RS-DDH predicts that Sc2InGaO6 (P-3m1) (-1% uniaxial strain along [0001]) has a calculated E<sub>gap</sub> of 4.13 eV.

HSE predicts that Zr<sub>3</sub>GeO<sub>8</sub> (I-42m, No. 121) (sheared by +1.5% between the [001] and [110] axes) has a calculated E<sub>gap</sub> of 5.73 eV.

r²SCAN predicts that CsCaH<sub>2</sub>F (P4/mmm, No. 123) has a hole effective mass (harmonic mean over directions) of 0.778 m_0.

GGA-PBEsol gives Ba<sub>2</sub>AgAuO<sub>4</sub> (C2/m, No. 12) (using the Sr<sub>2</sub>AgAuO<sub>4</sub> cell parameters) a low-frequency dielectric constant of 21.9.

HSE predicts that Mn<sub>3</sub>CoRu<sub>5</sub>Bi<sub>3</sub> (Imm2, No. 44) has a magnetic moment of 1.16 μB per atom.

r²SCAN gives B35 iron monogermanide (ε = -3.6% along [1-100], all other strain components zero) a density of states within about 0.2 eV of the Fermi energy of 0.552 states/eV per atom, a spin polarization around the Fermi energy of -0.62 %, a largest single-site spin moment (m<sub>max</sub>) of 2.309 μB, an E<sub>strain</sub> of 16.05 meV/atom and a uniaxial stress (tension positive) of -10.09 GPa. Experiment gives unstrained FeGe (hexagonal, P6/mmm) an ordered moment of 1.7 μB (for Fe, neutron diffraction).

GGA-PBEsol gives W<sub>7</sub>Ir (Pm-3, No. 200) a polycrystalline longitudinal elastic wave velocity v<sub>l</sub> of 5.196 km s⁻¹, a transverse elastic wave velocity in the polycrystal of 2.785 km s⁻¹ and a Debye characteristic temperature from elastic data of 370.5 K.

DD-RSH-CAM predicts that tetragonal CHN (I4mm) (at 6 GPa) has a calculated E<sub>gap</sub> of 9.49 eV.

HSE gives HfAuIn (F-43m, No. 216) a calculated E<sub>gap</sub> of 0.61 eV.

PET-OMat-S (machine-learned potential) gives Ga3Al2Bi5 (C2) an E<sub>form</sub> of 0.07 eV per atom.

DFT-LDA gives Y3Zn2Ga (P4/mmm) an E<sub>form</sub> of -0.48 eV per atom.

rVV10 predicts that vanadium(IV) sulfide (VS<sub>2</sub>) (R-3m, No. 166) (biaxially strained by +1.6% in the (0001) plane) has a density of states within about 0.2 eV of the Fermi energy of 0.533 states/eV per atom, a ⟨v<sub>F</sub>⟩ of 2.995 10⁵ m/s, a spin polarization around the Fermi energy of 2.59 %, a largest single-site spin moment (m<sub>max</sub>) of 0.621 μB, an E<sub>strain</sub> of 2.016 meV/atom and an average in-plane stress (tensile positive) of 1.607 GPa.

HSE predicts that molybdenum digermanide (MoGe<sub>2</sub>) (P6<sub>2</sub>22, No. 180) has an atomic volume of 14.8 Å3/atom. When MoGe2 (Pnma) is measured, the volume is 15.65 Å³/atom (diffraction).

GGA-PBEsol gives MoCu<sub>3</sub> (Pmmn, No. 59) a minimum optical phonon frequency ω<sub>min</sub> at the Γ point (imaginary modes negative) of 102.3 1/cm.

DFT-LDA gives potassium hexafluorotantalate(V) (KTaF<sub>6</sub>) (R-3, No. 148) a calculated lowest direct band-gap energy E<sub>dir</sub> of 6.631 eV.

GGA-PBEsol predicts that Mo<sub>3</sub>Ag (Cmmm, No. 65) (remark: without LO-TO splitting) has a highest Γ-point phonon frequency of 253 1/cm.